TaCrTiC (space group P-3m1), at 15 GPa | AM05 | near-Fermi-level density of states (DOS, window half-width ≈ 0.2 eV) 0.958 states/eV per atom
Pt2CdZn (space group P4/mmm) | DFT (PBE) | near-Fermi-level density of states (DOS, window half-width ≈ 0.2 eV) 0.238 states/eV per atom | mean carrier speed at the Fermi energy 10.28 10⁵ m/s
cubic bismuth antimonide (space group #221) | DFT (PBEsol) (remark: doubtful) | near-Fermi-level density of states (DOS, window half-width ≈ 0.2 eV) 0.605 states/eV per atom
monoclinic ordered PtNiGe₀.₅Si₁.₅ (space group #6), uniaxially strained by +3.6% along [001] | revPBE | near-Fermi-level density of states (DOS, window half-width ≈ 0.2 eV) 0.302 states/eV per atom
Ta₃Se₄S₂, two-dimensional (2D) nanosheet, same cell size and shape as Pt₃Se₄S₂ | DFT (LDA) | near-Fermi-level density of states (DOS, window half-width ≈ 0.2 eV) 0.546 states/eV per atom
CoCdH3 (space group Cmcm), at 4 GPa | rVV10 | near-Fermi-level density of states (DOS, window half-width ≈ 0.2 eV) 0.155 states/eV per atom
WAsBr, two-dimensional (2D) nanosheet, +1% in-plane biaxial strain | rev-vdW-DF2 (remark: doubtful) | near-Fermi-level density of states (DOS, window half-width ≈ 0.2 eV) 0.302 states/eV per atom
TaNb3C2N2 (space group Pmm2), +0.5% biaxial strain in the (001) plane | LAK | near-Fermi-level density of states (DOS, window half-width ≈ 0.2 eV) 0.542 states/eV per atom
body-centered cubic columbium, at 4 GPa | DFT (PBEsol) | near-Fermi-level density of states (DOS, window half-width ≈ 0.2 eV) 1.442 states/eV per atom | mean carrier speed at the Fermi energy 5.865 10⁵ m/s | melting point 2826 K; vs experiment: Nb (Im-3m) at ambient pressure: melting point 2740 K
Hf2ZrTiN4 (space group Cmmm), +1.8% shear strain between [001] and [010] | WC | near-Fermi-level density of states (DOS, window half-width ≈ 0.2 eV) 0.353 states/eV per atom
tetragonal LaIrGe₃ (lanthanum iridium germanide) (space group #107), at 6 GPa | DFT (r2SCAN) | near-Fermi-level density of states (DOS, window half-width ≈ 0.2 eV) 0.285 states/eV per atom
D022 TaPd₃ (space group #139) | DFT (PBEsol) | near-Fermi-level density of states (DOS, window half-width ≈ 0.2 eV) 0.356 states/eV per atom | mean carrier speed at the Fermi energy 5.331 10⁵ m/s | Drude plasma energy ħω_p averaged over directions 4.479 eV | basal-plane Drude plasma energy ħω_p 4.665 eV | c-axis unscreened plasma energy 4.081 eV | product of resistivity and electron mean free path, averaged over directions 14.80 10⁻¹⁶ Ω m²
hexagonal ordered Ti₂In₀.₅Al₀.₅C (space group #187), +3% biaxial strain in (0001), no Poisson relaxation | DFT (PBE) | near-Fermi-level density of states (DOS, window half-width ≈ 0.2 eV) 0.336 states/eV per atom | elastic strain energy 27.32 meV/atom | mean biaxial stress (tension positive) 9.385 GPa
In2GaTe2Se (space group P3m1), -3% biaxial strain in the (0001) plane | DFT (PBEsol) | near-Fermi-level density of states (DOS, window half-width ≈ 0.2 eV) 0.403 states/eV per atom | mean biaxial stress (tension positive) -1.840 GPa
corundum-type Ti2O3 (space group R-3c), +1.5% uniaxial strain along [0001], other dimensions held | rVV10 (remark: doubtful) | near-Fermi-level density of states (DOS, window half-width ≈ 0.2 eV) 0.485 states/eV per atom
rhombohedral Mo₂Ti₂CN₃ (space group #160), same cell size and shape as Zr₂Ti₂CN₃ | DFT (r2SCAN) | near-Fermi-level density of states (DOS, window half-width ≈ 0.2 eV) 0.475 states/eV per atom
cubic intermetallic PtHg₂ (space group #225) | DFT (LDA) | near-Fermi-level density of states (DOS, window half-width ≈ 0.2 eV) 0.330 states/eV per atom | mean carrier speed at the Fermi energy 10.58 10⁵ m/s
CoBi2FeO6 (space group C2/m) | DFT (PBEsol) | near-Fermi-level density of states (DOS, window half-width ≈ 0.2 eV) 0.586 states/eV per atom | spin polarization ratio near the Fermi energy -70.98 %
Ba2RuMnBi4 (space group I-4m2), +1.5% biaxial strain in the (001) plane | DFT (PBE) (remark: doubtful) | near-Fermi-level density of states (DOS, window half-width ≈ 0.2 eV) 1.097 states/eV per atom | elastic strain energy 2.365 meV/atom | mean biaxial stress (tension positive) 0.912 GPa
orthorhombic intermetallic IrPt (space group #65) | WC | near-Fermi-level density of states (DOS, window half-width ≈ 0.2 eV) 1.215 states/eV per atom | mean carrier speed at the Fermi energy 5.461 10⁵ m/s
MnFeNi2 (space group I-4m2), +2.4% biaxial strain in the (001) plane | DFT (r2SCAN) (remark: not the ground state) | near-Fermi-level density of states (DOS, window half-width ≈ 0.2 eV) 0.406 states/eV per atom | mean carrier speed at the Fermi energy 4.781 10⁵ m/s | spin polarization ratio near the Fermi energy -30.50 % | maximum spin magnetic moment on a single atom 3.548 μ_B
Ni4GeSi3 (space group R3), -1% biaxial strain in the (11-20) plane | DFT (PBE) | near-Fermi-level density of states (DOS, window half-width ≈ 0.2 eV) 0.333 states/eV per atom
cubic titanium (space group #229) | DFT (PBEsol) | near-Fermi-level density of states (DOS, window half-width ≈ 0.2 eV) 2.163 states/eV per atom | mean carrier speed at the Fermi energy 3.080 10⁵ m/s
PdNi (space group P-6m2) | SCAN (remark: doubtful: the cells may be in different spin or electronic states, so their differences needn't come from the stated change) | near-Fermi-level density of states (DOS, window half-width ≈ 0.2 eV) 1.143 states/eV per atom | mean carrier speed at the Fermi energy 2.760 10⁵ m/s | spin polarization ratio near the Fermi energy -77.37 % | maximum spin magnetic moment on a single atom 0.975 μ_B
tetragonal Ba₂GaSbO₆ (space group #123) | DFT (LDA) (remark: doubtful) | near-Fermi-level density of states (DOS, window half-width ≈ 0.2 eV) 0.026 states/eV per atom
hexagonal ordered Ti₂In₀.₅Al₀.₅O (space group #187) | DFT (LDA) | near-Fermi-level density of states (DOS, window half-width ≈ 0.2 eV) 0.668 states/eV per atom
orthorhombic Ca₂Pd₂Ge (calcium palladium germanide) (space group #43), (100) plane strained biaxially by -0.5% | DFT (PBE) (remark: doubtful) | near-Fermi-level density of states (DOS, window half-width ≈ 0.2 eV) 0.305 states/eV per atom
VNbS4 (space group P-6m2), -2.4% biaxial strain in the (0001) plane | rVV10 | near-Fermi-level density of states (DOS, window half-width ≈ 0.2 eV) 0.586 states/eV per atom | spin polarization ratio near the Fermi energy -15.78 % | maximum spin magnetic moment on a single atom 0.780 μ_B | elastic strain energy 14.79 meV/atom | mean biaxial stress (tension positive) -5.527 GPa
FeCoO2 (space group P4/mmm), +1.5% biaxial strain in the (001) plane, other dimensions held | DFT (PBEsol) (remark: not the ground state) | near-Fermi-level density of states (DOS, window half-width ≈ 0.2 eV) 0.914 states/eV per atom | mean carrier speed at the Fermi energy 1.336 10⁵ m/s | spin polarization ratio near the Fermi energy -84.02 % | maximum spin magnetic moment on a single atom 3.704 μ_B | elastic strain energy 5.371 meV/atom | mean biaxial stress (tension positive) 6.256 GPa
monoclinic CsYNi₄As₄ (cesium yttrium nickel arsenide) (space group #12) | rSCAN | near-Fermi-level density of states (DOS, window half-width ≈ 0.2 eV) 0.589 states/eV per atom
NaFeAs (space group P4/nmm), +2% uniaxial strain along [001] | revPBE (remark: doubtful) | near-Fermi-level density of states (DOS, window half-width ≈ 0.2 eV) 0.520 states/eV per atom
Hf2Ti3N5 (space group R-3m), +1% biaxial strain in the (0001) plane | RPBE | near-Fermi-level density of states (DOS, window half-width ≈ 0.2 eV) 0.394 states/eV per atom